## SnC5Si2 (Cm)
GFN1-xTB (tight binding) results
remark: doubtful: it relaxed to a cell whose proportions differ from the given one's by over 8%; without LO-TO splitting
highest Γ-point phonon frequency: 1059 1/cm

## cubic barium zirconate, at a pressure of 6 GPa
rSCAN results
calculated smallest valence-to-conduction band gap at the same k-point: 3.972 eV
observed: BaZrO3 (cubic perovskite, Pm-3m) at ambient pressure: smallest direct gap 4.89 eV (UV-visible transmittance)

## ZrAsBr, sheet, +2.4% uniaxial strain in its plane, at right angles to a shortest lattice vector, other dimensions held
LDA results
energy relative to the unstrained structure: 3.854 meV per atom
in-plane uniaxial stress (+ tensile, − compressive): 1.298 N/m

## t-hafnium oxide, +1.6% [100] uniaxial strain
B3LYP results
calculated energy band gap: 6.5 eV
observed: unstrained HfO2 (phase not stated): band gap 5.8 eV

## CrMoO6 (Amm2)
LAK results
hole effective mass (harmonic mean over directions): 1.525 m_e

## In3GaTe4 (Pm)
r²SCAN+D3(BJ) results
formation energy from the elements: -0.4 eV per atom

## Zr3HfS8 (Amm2)
MACE-MPA-0+D3(BJ) (machine-learned potential) results
wavenumber of the lowest-lying optical phonon at the Brillouin zone centre (negative if imaginary): 50.24 1/cm

## SnPb (R-3m), +3% equibiaxial strain in (10-10)
PBE results
average volume per atom: 31 A^3/atom

## Sr3NiRhO6 (R-3c)
PBE+U results
net magnetic moment μ: 0.1 μ_B/atom

## tetragonal Ni2BaAs2, +1.5% [001] uniaxial strain
PBEsol results
length of lattice vector c: 11.93 angstrom
D_calc: 6.949 g/cm^3
nearest-neighbor distance averaged over all atoms: 2.537 angstrom
minimum distance from Ni to its nearest neighbors: 2.328 angstrom
longest Ni bond length in the first coordination shell: 2.328 angstrom
avg. transverse strain εT: -0.606 %
observed: unstrained Ni2BaAs2 (I4/mmm): a = 4.144, c = 11.633 Å (powder XRD)

## SnGe (F-43m), at 1 GPa
PBEsol results
calculated energy band gap: 0.0 eV

## ReWS4 (R3m), at a pressure of 1.5 GPa
PBE results
density of states N(E) averaged over approximately EF ± 0.2 eV: 0.613 states/eV per atom

## Hf2FeNaO6 (Amm2)
r²SCAN results
remark: not the ground state; doubtful
hole effective mass (harmonic mean over directions): 1.866 m_e

## AuCu3-type YIn3 (Pm-3m)
r²SCAN results
elastic tensor component C44: 29.14 GPa
Poisson's ratio (Voigt–Reuss–Hill average): 0.294
longitudinal acoustic velocity (polycrystalline average): 3.675 km/s
transverse wave speed cT in a polycrystalline solid: 1.984 km/s
θD^el: 226.7 K

## Zn2Cl3Br (P3m1)
LDA results
average volume per atom: 20 A^3/atom

## ZnHgSe2 (P3m1)
PET-MAD-S 1.6 (machine-learned potential) results
average volume per atom: 26 A^3/atom

## LaCeBr6 (P-6), +1.5% uniaxial strain along [0001]
MACE-MPA-0 (machine-learned potential) results
energy relative to the unstrained structure: 0.564 meV per atom
applied uniaxial stress (σ > 0 for tension): 0.383 GPa

## Al3As2Sb (P3m1)
GW (G0W0@LDA) results
calculated smallest valence-to-conduction band gap at the same k-point: 1.174 eV

## TiZrS2Se2 (P3m1), -3% equibiaxial strain in (0001)
optB88-vdW results
energy relative to the unstrained structure: 18.52 meV per atom
mean in-plane stress σ∥ (positive = tensile): -4.251 GPa

## ilmenite-type NiMnO3 (R-3), +1.6% equibiaxial strain in (0001)
PBEsol results
maximum local spin moment: 2.492 μ_B
observed: unstrained NiMnO3 (R-3): ordered moment 2.2 μB (for Mn, neutron diffraction)

## SiGe3 (P-4m2), +1.2% equibiaxial strain in (001)
PBEsol results
lattice parameter a: 4.025 angstrom
length of lattice vector c: 5.555 angstrom
D_calc: 4.538 g/cm^3
nearest-neighbor distance averaged over all atoms: 2.436 angstrom
minimum distance from Ge to its nearest neighbors: 2.427 angstrom
longest Ge bond length in the first coordination shell: 2.464 angstrom

## SnSSe, two-dimensional crystal
LDA results
ionisation energy: 6.3 eV

## zircon-type BNbO4, shear strain of +1.5% between the [110] and [001] directions
PBE results
electron effective mass: 5.78 m_e

## indium oxide (In2O3) (P3_121), -0.5% equibiaxial strain in (11-20)
PBEsol results
remark: doubtful: the gap is so narrow that the bands may be inverted
electron effective mass: 0.13 m_e
observed: unstrained In2O3 (Ia-3): electron mass 0.3 m_e (crystalline)

## AlIrBi2O6 (P4/mmm)
MACE-MPA-0 (machine-learned potential) results
average volume per atom: 12 A^3/atom

## NbCr2Ta3C6 (P3)
PBE results
density of states N(E) averaged over approximately EF ± 0.4 eV: 0.472 states/eV per atom

## Ge2STe (Cm), at a pressure of 2 GPa
PET-MAD-S 1.6 (machine-learned potential) results
average volume per atom: 23 A^3/atom

## silver selenide (Ag2Se) (Cmcm), Pnma symmetry before optimization
LDA results
D_calc: 7.860 g/cm^3
nearest-neighbor distance averaged over all atoms: 2.517 angstrom
lattice parameter a: 4.506 angstrom
b-axis lattice constant: 7.791 angstrom
length of lattice vector c: 7.094 angstrom
shortest Ag–X distance (X any atom): 2.482 angstrom
observed: Ag2Se (P212121): density 8 g/cm³

## BaSrZr2O6 (P4/mmm), P4/mmm order with 67% unlike pairs
PW91 results
remark: doubtful: the cells may differ in a second way, such as a distortion that only some of them made, so their differences needn't come from the stated change
calculated energy band gap: 3.1 eV

## CoTe2 (P63/mmc)
r²SCAN results
density of states N(E) averaged over approximately EF ± 0.2 eV: 0.580 states/eV per atom

## GaSc2N3 (P-3m1)
PET-MAD-S 1.6 (machine-learned potential) results
remark: without LO-TO splitting
highest Γ-point phonon frequency: 696 1/cm

## AuNi (R-3m), -1% equibiaxial strain in (0001)
PBE results
density of states N(E) averaged over approximately EF ± 0.2 eV: 1.247 states/eV per atom
Fermi-surface average of vF: 2.932 10⁵ m/s
spin polarisation near the Fermi level: -65.69 %
maximum local spin moment: 0.426 μ_B
energy relative to the unstrained structure: 2.102 meV per atom
mean in-plane stress σ∥ (positive = tensile): -2.623 GPa